Computed values

With WC, we obtain for a 2D form of In6Te3SeS2 (remark: doubtful) a conduction band minimum below the vacuum level of 4.1 eV. Calculations on trigonal Ba2SrTi3O9 [P-3m1] with PBE (remark: doubtful: it includes the strain energy of another functional's geometry) yield a mixing enthalpy with respect to Pm-3m BaTiO3 and Pm-3m SrTiO3 of 3.850 meV atom⁻¹. Calculations on monoclinic HfTa2NbC4 [P2/m] with PBEsol yield a DOS near EF (about ±0.4 eV) of 0.304 states/eV per atom. With HSE06@PBE, we obtain for a sheet of Sn3S2Se4 [C2/m] (1 layer) an ionization energy of 6.8 eV. With PET-MAD-S 1.6 (machine-learned potential), we obtain for the point defect Hf_Ta in trigonal TiTaNb2C2 [P3m1] (1 in 4) a substitution energy E_sub of -0.1 eV. With MACE-MPA-0 (machine-learned potential), we obtain for rhombohedral InScZnO4 [R3m] (remark: without LO-TO splitting) a highest-frequency Γ mode without LO–TO splitting of 561 cm^-1. With r2SCAN, we obtain for the (11-20) surface of SrCuSb [P63/mmc] (6.7 Å film) a conduction band minimum below the vacuum level of 3.3 eV. With PET-OMat-S (machine-learned potential), we obtain for a (010)-oriented monoclinic PtNiGe2 surface [P21/m] (5.4 Å film) a surface energy σ of 1.1 J/m2. With PBEsol, we obtain for triclinic TiSnSe4O12 [P-1] a directionally averaged hole effective mass (harmonic mean) of 2.265 m₀ and a mixing enthalpy with respect to P21/c SnSe2O6 and P21/c TiSe2O6 of -0.852 meV atom⁻¹. With PBE, we obtain for the point defect Pt_Cu (6-fold site) in cubic LuCu5 [F-43m] (1 in 20) a DOS near EF (about ±0.4 eV) of 0.467 states/eV per atom. Calculations on a (110)-oriented cubic CoMn surface [Pm-3m] (6.0 Å film) with PBE (remark: doubtful: it includes the strain energy of another functional's geometry) yield a surface energy σ of 2.6 J/m2. With vdW-DF-cx, we obtain for the neutral point defect V_Ti in 1T-titanium ditelluride (27-atom cell, Te-rich) (remark: doubtful: it includes the strain energy of another functional's geometry) an energy of formation of 1.2 eV. With PBE+D3(BJ), we obtain for a 2D form of ε-gallium selenide (3 layers) an average nearest-neighbor distance ⟨dNN⟩ of 2.461 Å, a thickness between the outermost atoms of 20.67 Å and an average interlayer distance d of 7.929 Å. Calculations on a (010)-oriented monoclinic AlB2N3 surface [Cm] (6.6 Å film) with PBE yield a surface energy σ of 1.3 J/m2. Calculations on monoclinic magnesium metasilicate [C2/m] with PBEsol yield an incompressibility of 137 GPa. Measurements on MgSiO3 (ilmenite) find a bulk modulus of 212 GPa (isothermal). Calculations on a 2D form of 2H-tungsten ditelluride (4 layers) with rVV10 (remark: doubtful) yield a directionally averaged hole effective mass (harmonic mean) of 0.415 m₀. With LDA, we obtain for a (111)-oriented cubic rubidium hexaiodoplatinate surface (6.4 Å film) a calculated direct gap Eg,dir of 0.798 eV. As measured, bulk Rb2PtI6 (Fm-3m) has an optical gap of 1.33 eV (powder). With LDA, we obtain for a neutral P vacancy in NiPS3 [C2/m] (30-atom cell) (remark: doubtful: the moment doesn't fit the electron count, so bands are partly filled on this k-mesh) a total magnetization of the cell of 2.613 μ_B and a largest on-site spin moment of 0.493 μ_B. With LDA, we obtain for a 2D form of rhombohedral GeTiO3 [R-3] (2 layers) a conduction band minimum below the vacuum level of 4.2 eV. With PW91, we obtain for Hg substituting for In in InCu3O2 [R-3m] (1 in 4) (remark: doubtful: it includes the strain energy of another functional's geometry) a substitution energy E_sub of 0.1 eV. Calculations on alpha-quartz beryllium fluoride [P3121] with r2SCAN yield a lattice constant a of 4.670 Å, a unit cell dimension c of 5.137 Å, a calculated density of 2.413 g/cm^3, an average nearest-neighbor distance ⟨dNN⟩ of 1.546 Å and a minimum nearest-neighbour distance of 1.546 Å. Experiment gives it a = 4.739, c = 5.188 Å (100 K, diffraction). Experiment gives BeF2 (amorphous, glass) a density of 1.99 g/cm³. With optB88-vdW, we obtain for the point defect Mn_Ti in rhombohedral TiNbH4 [R-3m] (1 in 4) a DOS near EF (about ±0.4 eV) of 0.356 states/eV per atom, a spin polarization near the Fermi level of -16.93 %, a total magnetization of the cell of 1.091 μ_B and a largest on-site spin moment of 1.369 μ_B. With HSE06@PBE, we obtain for a (001)-oriented monoclinic GeSi3 surface [P2/m] (6.8 Å film, hydrogen-capped) a calculated direct gap Eg,dir of 1.733 eV. With PBEsol, we obtain for cubic double perovskite Sr2ScTaO6 a GH of 99.37 GPa, a Hill-averaged Young's modulus of 248.7 GPa, a C11 of 337.3 GPa, a C12 of 81.16 GPa, a C44 of 83.79 GPa and a maximum phonon frequency at Γ (simulation cell) of 869.6 cm^-1.